Simulation summary

MACE-MPA-0 (machine-learned potential) gives W2Nb5 (space group No. 166) (remark: without LO-TO splitting) a highest Γ-point phonon frequency of 242 cm-1.
hybrid DFT (HSE06) predicts that CoCu (space group No. 221) has a near-Fermi-level density of states (DOS, window half-width ≈ 0.2 eV) of 0.400 states/eV per atom, a spin polarization near EF of -38.46 %, a C11 of 83.90 GPa, a C12 of 130.9 GPa, a C44 of -186.4 GPa and a largest single-site spin moment (m_max) of 2.337 μB.
DFT (PBEsol) gives BaMg5P4 (space group No. 164) a direction-averaged hole mass mh (harmonic mean) of 0.291 m_0, a GH of 31.88 GPa, an E_VRH of 81.13 GPa, a C11 of 102.6 GPa and a C12 of 49.10 GPa.
hybrid DFT (HSE06) predicts that K2Y2Se3S (space group No. 8) has a computed bandgap of 2.95 eV.
r2SCAN+D3(BJ) gives CdY2O4 (space group No. 63) a computed bandgap of 3.48 eV.
DFT (PBEsol) predicts that Cu3In2GaTe6 (space group Cm) has an average nearest-neighbor distance around Ga (CN = 4) of 2.673 Å and an average nearest-neighbor distance around In (CN = 4) of 2.830 Å.
optB88-vdW predicts that In2CdF4 (space group No. 139) has a lowest zone-center optical phonon frequency (negative if imaginary) of 57.29 cm-1.
PET-OMat-S (machine-learned potential) gives HfRuRhGa (space group F-43m) (+3% biaxial strain in the (001) plane) (remark: without LO-TO splitting) a highest Γ-point phonon frequency of 205 cm-1.
hybrid DFT (HSE06) predicts that Sc3In (space group P63/mmc) (on the lattice of Ti3In) has a near-Fermi-level density of states (DOS, window half-width ≈ 0.2 eV) of 1.165 states/eV per atom.
r2SCAN+D3(BJ) predicts that wurtzite BAs has a computed bandgap of 1.33 eV. Experimentally, BAs (cubic (zinc blende), F-43m) has a band gap of 1.82 eV (single crystal, 300 K, UV-visible absorption).
DFT (r2SCAN) predicts that VW3 (space group No. 139) has a unit cell dimension a of 4.415 Å, a cell length c of 6.248 Å, a density of 16.43 g/cc, an average distance from each atom to its closest neighbor of 2.704 Å and an average nearest-neighbor distance around W (CN = 8) of 2.704 Å.
DFT (PBEsol) predicts that ordered Hf0.5Ti0.5B2 (space group No. 47) has a near-Fermi-level density of states (DOS, window half-width ≈ 0.2 eV) of 0.120 states/eV per atom, a GH of 258.2 GPa, an E_VRH of 582.6 GPa, an unscreened plasma energy averaged over polarisation directions of 3.956 eV, a direction-averaged ρλ of 22.92 10⁻¹⁶ Ω m² and a Poisson's ratio νH in the Hill approximation of 0.128.
hybrid DFT (HSE06) predicts that Ca3MgAg2 (space group No. 123) has a near-Fermi-level density of states (DOS, window half-width ≈ 0.4 eV) of 0.622 states/eV per atom.
DFT (PBEsol) predicts that Be2Zn5S5Te2 (space group R3m) has a computed bandgap of 0.27 eV.
DFT (PBEsol) gives Sn3InO (space group No. 221) ((001) plane strained biaxially by -1%) (remark: without LO-TO splitting) a highest Γ-point phonon frequency of 97 cm-1.
Tersoff (force field) gives BeO (space group F-43m) (+3% biaxial strain in the (001) plane, other dimensions held) an E_strained − E_unstrained of 19.97 meV atom⁻¹ and a mean in-plane stress σ∥ (positive = tensile) of 13.59 GPa.
DFT (r2SCAN) predicts that Mg2HgZnSe4 (space group P-4m2) has a direction-averaged hole mass mh (harmonic mean) of 0.392 m_0.
SCAN gives ordered MgSe0.5Te0.5 (space group No. 156) (at a pressure of 3 GPa) an atomic volume of 27.9 Å^3/atom.
DFT (PBEsol) predicts that SrHfO3 (space group No. 148) ((0001) plane strained biaxially by +1%) has an atomic volume of 14.7 Å^3/atom.
PET-OMat-S (machine-learned potential) predicts that LuCu4In (space group F-43m) has an incompressibility of 99 GPa.
DFT-LDA predicts that ZnN2F2 (space group No. 12) has an atomic volume of 12.6 Å^3/atom.
DFT (r2SCAN) gives Mg2ZnO3 (space group No. 139) (uniaxially strained by -2.4% along [110]) a mean transverse normal strain of 0.730 %.
HSE12s predicts that CdLa3O (space group No. 221) has a longitudinal sound speed in the polycrystalline material of 4.065 km/s, a polycrystalline shear wave velocity of 2.326 km/s and a ΘD (elastic) of 258.1 K.
PET-OMat-S+D3(BJ) (machine-learned potential) gives 2H-ScCuO2 (space group P63/mmc) (-1% uniaxial strain along [0001]) an atomic volume of 12.7 Å^3/atom. Experimentally, unstrained ScCuO2 (P63/mmc) has a volume of 12.77 Å³/atom (50 K, diffraction).
DFT (PBEsol) predicts that CaYPt2 (space group No. 123) (uniaxially strained by +0.75% along [001]) has a lowest zone-center optical phonon frequency (negative if imaginary) of 73.56 cm-1.
BLYP predicts that AgPN2 (space group No. 122) has a lowest zone-center optical phonon frequency (negative if imaginary) of 99.85 cm-1.
DFT (PBEsol) predicts that GePb2Te3 (space group P-3m1) (at 4 GPa) (remark: without LO-TO splitting) has a highest Γ-point phonon frequency of 155 cm-1.
DFT (r2SCAN) predicts that SrPtCu4 (space group No. 187) has a unit cell dimension a of 5.238 Å, a cell length c of 4.099 Å, a density of 9.152 g/cc and an average distance from each atom to its closest neighbor of 2.614 Å.
SCAN gives Al2AsSb (space group P3m1) (at 1.5 GPa) an atomic volume of 25.4 Å^3/atom.
PET-MAD-S 1.6+D3(BJ) (machine-learned potential) gives Fr2CsK3I6 (space group No. 12) an incompressibility of 10 GPa.
DFT (r2SCAN) gives PbSn4SeTe4 (space group No. 107) a ΔEf of -0.32 eV/atom.
rSCAN gives IrPd (space group No. 166) a near-Fermi-level density of states (DOS, window half-width ≈ 0.2 eV) of 1.256 states/eV per atom, a mean Fermi velocity ⟨vF⟩ of 4.669 10⁵ m/s, an unscreened plasma energy averaged over polarisation directions of 7.956 eV, a basal-plane Drude plasma energy ħω_p of 7.901 eV, a Drude plasma energy ħω_p along the c axis of 8.065 eV and a direction-averaged ρλ of 4.693 10⁻¹⁶ Ω m².